Crystal  Symmetry  Case  Theory  Result
(02-21)-oriented NiCuSb2 surface  P-3m1, trigonal  nonmagnetic calculation  r²SCAN  γ_surf 0.75 J/m^2
SrYCuTe3  Pnma  -  HSE  calculated band gap 1.25 eV
double perovskite Ba2CaTeO6  -  -  an estimate of Ce³⁺'s light (r²SCAN+U ΔSCF and a learned potential's force constants)  estimated Stokes shift for trivalent cerium 0.30 eV; estimated PL linewidth of each Ce(III) doublet component at T = 300 K 262 meV
(100)-oriented BiPd2Te3 surface  P21, monoclinic  -  r²SCAN  γ_surf 0.41 J/m^2